Simulation summary

moissanite-6H (SiC) by LDA → theoretical minimum direct band gap 3.152 eV; vs lab value: SiC (cubic, F-43m): smallest direct gap 6.0 eV (300 K)
tantalum molybdenum sulfide TaMo3S8 in P-6m2, no. 187 by rev-vdW-DF2 → mean density of states in a window of roughly ±0.4 eV centred on EF 0.187 states/eV per atom
W2Mo2SeTe7 in Pm, no. 6, -0.5% [010] uniaxial strain by GLLB-SC → theoretical minimum direct band gap 1.208 eV
iridium nickel silicide IrNiSi2 in Pmn21, no. 31 by GGA-PBE → lattice parameter a 3.478 Å, cell parameter along the b axis 5.266 Å, c-axis lattice parameter 5.925 Å, volumetric mass density 9.399 g/cm3, mean nearest-neighbour distance 2.370 Å
WC-type NbN in P-6m2, -0.5% uniaxial strain along [0001] by LDA → volume per atom 10 Å³ per atom; vs lab value: unstrained NbN (P-6m2): volume 10.44 Å³/atom (diffraction)
rhombohedral perovskite KNbO3, +2% [0001] uniaxial strain by GGA-PBE → volume per atom 14 Å³ per atom; vs lab value: unstrained KNbO3 (P4mm): volume 12.98 Å³/atom (diffraction)
vanadium aluminum antimonide V6AlSb in Pm-3, no. 200, -1.5% (111) biaxial strain by GGA-PBE → mean density of states in a window of roughly ±0.2 eV centred on EF 1.439 states/eV per atom, strain energy per atom 1.797 meV per atom, average in-plane stress (tensile positive) -2.076 GPa
tin silicide SnSi3 in R3m, no. 160 by GGA-PBE → volume per atom 24 Å³ per atom
SnSi2O6 in C2, no. 5, +2.4% (100) biaxial strain by SCAN (remark: doubtful) → hole effective mass (harmonic mean over directions) 3.399 m_e
potassium bismuth hafnium oxide KBiHf2O6 in Pmm2, no. 25 by PET-OMat-S (machine-learned potential) → volume per atom 14 Å³ per atom
Cr2Pt3P2 in C2/c by GGA-PBE → lattice parameter a 11.08 Å, cell parameter along the b axis 5.416 Å, c-axis lattice parameter 7.218 Å, β (conventional cell) 99.10 °
orthorhombic MgGeN2 in Pna21, +0.75% uniaxial strain along [001] by GGA-PBEsol → maximum first-shell Ge–neighbour separation r_max 1.876 Å, avg. transverse strain εT -0.167 %
intermetallic PdAgNiIn in P3m1, no. 156 by PET-OMat-S (machine-learned potential) → B0 103 GPa
hafnium titanium vanadium oxide Hf2TiVO8 in Cm, no. 8, -1.5% [001] uniaxial strain by GGA-PBEsol (remark: doubtful) → me* 2.41 m_e
tungsten palladium silicide W3Pd2Si4 in C2/m, no. 12 by TPSS → mean density of states in a window of roughly ±0.2 eV centred on EF 0.594 states/eV per atom
Ga4PAs3 in Cm, no. 8 by GFN1-xTB (tight binding) → lowest zone-center optical phonon frequency (negative if imaginary) 51.12 cm-1